First-principles data

With PBEsol, we obtain for Hg₂Ge₂N₃As (C2) (remark: without LO-TO splitting) a highest phonon wavenumber at q = 0 (without LO–TO splitting) of 711 1/cm.
Calculations on SrGaP (P4/nmm) (with the lattice vectors of SrSnP) with r²SCAN (remark: without LO-TO splitting) yield a highest phonon wavenumber at q = 0 (without LO–TO splitting) of 376 1/cm.
Calculations on SnS2 (R-3m) with PET-MAD-S 1.6+D3(BJ) (machine-learned potential) (remark: without LO-TO splitting) yield a highest phonon wavenumber at q = 0 (without LO–TO splitting) of 371 1/cm. Measurements on SnS2 (P-3m1) find a highest zone-centre phonon of 339 cm⁻¹ (single crystal, room-temperature far-infrared reflectivity).
With PBEsol, we obtain for indium (R-3m) (remark: without LO-TO splitting) a highest phonon wavenumber at q = 0 (without LO–TO splitting) of 183 1/cm.
With HSE06, we obtain for Nb₃Au₂ (I4/mmm) (biaxially strained by +1.2% in the (001) plane) (remark: without LO-TO splitting) a highest phonon wavenumber at q = 0 (without LO–TO splitting) of 253 1/cm.
With HSE06, we obtain for Ti₄AgAl₃ (I4/mmm) (remark: without LO-TO splitting) a highest phonon wavenumber at q = 0 (without LO–TO splitting) of 346 1/cm.
With PBEsol, we obtain for Ca₃AlO (Pm-3m) (uniaxial [110] strain of +1%) (remark: doubtful: the k-mesh, or the interpolation on it, may be too coarse; without LO-TO splitting) a highest phonon wavenumber at q = 0 (without LO–TO splitting) of 288 1/cm.
With HSE06, we obtain for Ti₂InC (R3m) (remark: without LO-TO splitting) a highest phonon wavenumber at q = 0 (without LO–TO splitting) of 651 1/cm.
Calculations on Ag4Cl3Br (I-42m) (+0.75% uniaxial strain along [001]) with PBEsol (remark: without LO-TO splitting) yield a highest phonon wavenumber at q = 0 (without LO–TO splitting) of 203 1/cm.
With r²SCAN, we obtain for In3GaP4 (Pm) (remark: without LO-TO splitting) a highest phonon wavenumber at q = 0 (without LO–TO splitting) of 354 1/cm.
Calculations on Zn₄SSe₂Te (R3m) with PET-OMat-S (machine-learned potential) (remark: without LO-TO splitting) yield a highest phonon wavenumber at q = 0 (without LO–TO splitting) of 291 1/cm.
Calculations on α-vanadia (biaxially strained by +1% in the (001) plane) with PBEsol (remark: without LO-TO splitting) yield a highest phonon wavenumber at q = 0 (without LO–TO splitting) of 1017 1/cm. Measurements on unstrained V2O5 (Pmmn) find a highest zone-centre phonon of 992 cm⁻¹ (Raman spectroscopy).
Calculations on Sn₂Si₂CGe₃ (Amm2) (uniaxial [001] strain of -3%) with PBEsol (remark: without LO-TO splitting) yield a highest phonon wavenumber at q = 0 (without LO–TO splitting) of 519 1/cm.
Calculations on Ag₂CdGeS₄ (I-42m) (with the lattice vectors of Ag₂CdSnS₄) with PET-MAD-S 1.6+D3(BJ) (machine-learned potential) (remark: without LO-TO splitting) yield a highest phonon wavenumber at q = 0 (without LO–TO splitting) of 335 1/cm.
With PBEsol, we obtain for MgYIr₂Ga₂ (P-3m1) (biaxially strained by -1% in the (0001) plane) (remark: without LO-TO splitting) a highest phonon wavenumber at q = 0 (without LO–TO splitting) of 314 1/cm.
With r²SCAN, we obtain for MgZnSSe (P6₃mc) (remark: without LO-TO splitting) a highest phonon wavenumber at q = 0 (without LO–TO splitting) of 365 1/cm.